DFT results

PBEsol+SOC run on TaMoFe4(10-10) surface [P-3m1, trigonal], 4.0 Å thick layer finished: magnetic moment = 1.1 μB/atom
HISS+SOC run on hexagonal ScRuSi(10-10) surface, 17.8 Å thick layer finished: calculated band gap = 0.0 eV [lab value: bulk ScRuSi (Pnma): band gap 0 eV (a metal, no gap)]
vdW-DF-C09 run on γ-Ni2SiO4 finished: largest spin moment on one atom = 1.550 μB [lab value: Ni2SiO4 (Pnma): ordered moment 2.03 μB (for Ni, 2 K, neutron powder diffraction)]
DFT (PBEsol) run on CsKSe [P4/nmm] finished: calculated band gap = 2.1 eV
r2SCAN+rVV10 run on pyrite-type FeTe2(001) surface [Pa-3, cubic], 15.4 Å thick layer finished: surface energy = 1.0 J/m2
rev-vdW-DF2 run on 2H-VS2, 2D form, 3-layer-thick film finished: magnetic moment = 0.3 μB/atom
DFT (PBEsol) run on LaZnNiGe2 [I-4m2], (100) surface, 8.3 Å film finished: calculated band gap = 0.0 eV
HISS run on ordered In0.4Al0.6P0.4As0.6(100) surface [C2, monoclinic], 18.2 Å thick layer (remark: doubtful: it includes the strain energy of another functional's geometry) finished: surface energy = 1.2 J/m2